Computed values

At the PBE+D3(BJ) level, In3GaTe2Se2 (space group No. 156) (-3.6% equibiaxial strain in (0001), other strain components zero) shows a computed E_gap of 0.17 eV.
According to GW (G0W0 from PBE), ferroelectric LiNbO3 (space group No. 161) (-1.5% biaxial strain parallel to (10-10)) has a computed E_gap of 4.96 eV. Experiment gives unstrained LiNbO3 (R3c) a band gap of 4.0 eV (approximate).
According to PBE, CaSi2 (space group No. 213) has a computed E_gap of 0.00 eV. In the lab, CaSi2 (Cc type, tetragonal) shows a band gap of 0 eV (a metal, no gap).
At the LDA (VWN) level, t-HfO2 (at 10 GPa) shows a computed E_gap of 4.40 eV. Experiment gives HfO2 (phase not stated) at ambient pressure a band gap of 5.65 eV (300 K).
At the RPBE level, TiW (space group Pm-3m) (+1.2% uniaxial strain along [111]) shows a computed E_gap of 0.00 eV.
According to GW (G0W0 from PBE), ordered Zr0.5Ti0.5O2 (space group No. 119) has a computed E_gap of 3.84 eV. In experiments on Zr0.5Ti0.5O2 (alloy, Pbcn), the band gap is 3.65 eV (diffuse reflectance at room temperature).
At the HSE06 level, ordered Hf0.5Ti0.5O2 (space group No. 119) (+2% biaxial strain parallel to (001)) shows a computed E_gap of 3.62 eV. Experiment gives Hf0.5Ti0.5O2 (orthorhombic, Pbcn) an optical gap of 3.42 eV (film, annealed, indirect allowed transition, XPS Hf:Ti 0.38:0.62, optical absorption).
At the PBE+D3(BJ) level, CsLuC2O6 (space group No. 15) (at 5 GPa) shows a computed E_gap of 4.56 eV.